First-principles data

We ran DFT (r2SCAN) on Ga2Te5 (I4/m) (+2% uniaxial strain along [100]) and found that its volume is 33.4 Å³ per atom. We ran hybrid DFT (HSE06) on ordered Cd<sub>0.125</sub>Zn<sub>0.875</sub>O (P3m1) ((11-20)-plane biaxial strain: +1%) and found that its volume is 12.7 Å³ per atom. When C<sub>12</sub>H<sub>12</sub>N<sub>2</sub>Te<sub>2</sub> (P-1) (pressure: 3 GPa) is calculated with HSE06+D3, the volume is 9.8 Å³ per atom. As measured, C12H12N2Te2 (P-1) at ambient pressure has a volume of 11.63 Å³/atom (93 K, diffraction). We ran DFT (PBEsol) on Ag<sub>3</sub>VS<sub>3</sub>Te (R3m) and found that its volume is 26.0 Å³ per atom. We ran PET-OMat-S (machine-learned potential) on MgAuP (P6<sub>3</sub>/mmc) (pressure: 12 GPa) and found that its volume is 16.4 Å³ per atom. We ran DFT (PBEsol) on Sr2PI (R-3m) and found that its volume is 33.3 Å³ per atom. When ordered K<sub>0.5</sub>Na<sub>0.5</sub>SrCl<sub>3</sub> (R3) ((10-10)-plane biaxial strain: -0.8%) is calculated with DFT (PBEsol), the volume is 30.2 Å³ per atom. When Ti<sub>3</sub>TaTl<sub>2</sub>C<sub>2</sub> (P3m1) (pressure: 3 GPa) is calculated with hybrid DFT (HSE06), the volume is 14.9 Å³ per atom. When LiZn<sub>2</sub>GaS<sub>4</sub> (I-42m) ((100)-plane biaxial strain: -0.8%) is calculated with DFT (PBEsol), the volume is 19.2 Å³ per atom. We ran MACE-MPA-0 (machine-learned potential) on MgAu<sub>4</sub>P<sub>2</sub> (P4<sub>2</sub>/mnm) and found that its volume is 19.1 Å³ per atom. We ran DFT (LDA) on CO2 (C2/c) and found that its volume is 13.0 Å³ per atom. Measurements on CO2 (Pa-3) find a volume of 14.82 Å³/atom (150 K, diffraction). When ordered Hf<sub>0.4</sub>Zr<sub>0.6</sub>Se<sub>0.8</sub>Te<sub>1.2</sub> (Cm) is calculated with r2SCAN+D3(BJ), the volume is 28.9 Å³ per atom. When Hg2CuTi-type Mn<sub>2</sub>CoGe (+2.4% axial strain in the [110] direction) is calculated with DFT (PBEsol) (remark: doubtful), the volume is 11.4 Å³ per atom. We ran MACE-MPA-0 (machine-learned potential) on PbSi3 (P-4m2) and found that its volume is 25.1 Å³ per atom. We ran MACE-MPA-0 (machine-learned potential) on CrNi<sub>6</sub>Sb (P4/mmm) and found that its volume is 12.1 Å³ per atom. When NaGaSSe (P3m1) is calculated with r2SCAN+D3(BJ), the volume is 24.0 Å³ per atom. When AgAu<sub>5</sub>Sn<sub>4</sub>Sb<sub>4</sub> (P-1) (pressure: 2 GPa) is calculated with DFT (r2SCAN), the volume is 23.9 Å³ per atom. When Zr2Zn3Al3 (Pmmm) (+1.5% biaxial strain in the (100) plane) is calculated with DFT (PBEsol), the volume is 16.7 Å³ per atom. We ran WC on ReNiSn (F-43m) and found that its volume is 16.7 Å³ per atom. When Sr<sub>3</sub>IrO<sub>6</sub> (Fm-3m) is calculated with r2SCAN-L, the volume is 15.3 Å³ per atom. When tetragonal YSi<sub>2</sub> is calculated with hybrid DFT (HSE06), the volume is 19.1 Å³ per atom. Experimentally, YSi2 (P6/mmm) has a volume of 17.53 Å³/atom (diffraction). We ran SOGGA on TaCo (Pm-3m) (-1% biaxial strain in the (001) plane) (remark: not the ground state) and found that its volume is 13.9 Å³ per atom. When In<sub>4</sub>Ga<sub>2</sub>Se<sub>5</sub>S (P3m1) (pressure: 2 GPa) is calculated with HSE06+D3, the volume is 25.8 Å³ per atom. We ran PET-OMat-S (machine-learned potential) on beta-Zn<sub>2</sub>V<sub>2</sub>O<sub>7</sub> (C2/m) ((001)-plane biaxial strain: -4.5%) and found that its volume is 12.4 Å³ per atom. In the lab, unstrained Zn2V2O7 (C2/m) shows a volume of 12.71 Å³/atom (diffraction). When Ca2MgRhO6 (R-3) (-1.2% biaxial strain in the (0001) plane) is calculated with DFT (PBEsol) (remark: not the ground state; doubtful), the volume is 11.1 Å³ per atom. When CuAlSnSe4 (Imma) is calculated with DFT (r2SCAN), the volume is 22.3 Å³ per atom. We ran HSE06+D3 on VNO<sub>5</sub> (P4/nmm) and found that its volume is 10.5 Å³ per atom. When Cu<sub>5</sub>Zn<sub>2</sub>Ga (I4/mmm) (+1.2% axial strain in the [110] direction) is calculated with DFT (PBEsol), the volume is 12.2 Å³ per atom. When Mn<sub>2</sub>CoAuSb<sub>2</sub> (P-4m2) is calculated with DFT (LDA), the volume is 17.7 Å³ per atom. When PtAu<sub>5</sub> (P-62m) is calculated with BEEF-vdW, the volume is 18.2 Å³ per atom. We ran DFT (PBEsol) on SnSbSe<sub>2</sub> (P2<sub>1</sub>/m) ((001)-plane biaxial strain: -0.5%) and found that its volume is 26.3 Å³ per atom. When ε-InSe (P-6m2) is calculated with HSE06+D3, the volume is 30.1 Å³ per atom.